CaBe2Sb2 (space group P-3m1, trigonal) by HSE06 hybrid DFT -> cell volume per atom 22.0 A^3/atom
defect stannite HgIn2Te4 by r2SCAN meta-GGA -> cell volume per atom 36.0 A^3/atom; vs experiment: HgIn2Te4 (I-4): volume = 33.81 Å³/atom (diffraction)
RbSb (space group P212121) by DFT (PBE) -> cell volume per atom 44.9 A^3/atom; vs experiment: volume = 42.17 Å³/atom (diffraction)
SbAsTe2I2 (space group Cm, monoclinic) by r2SCAN+rVV10 -> cell volume per atom 35.1 A^3/atom
W2Be2C3 (space group P-6m2, hexagonal) by r2SCAN meta-GGA -> cell volume per atom 8.7 A^3/atom
Cs2RbCrO4 (space group P21, monoclinic) by r2SCAN meta-GGA -> cell volume per atom 21.9 A^3/atom
LiScF4 (space group P2/c) by r2SCAN meta-GGA -> cell volume per atom 11.2 A^3/atom
BaCd2Sb2 (space group I4/mmm, tetragonal) by r2SCAN+rVV10 -> cell volume per atom 30.5 A^3/atom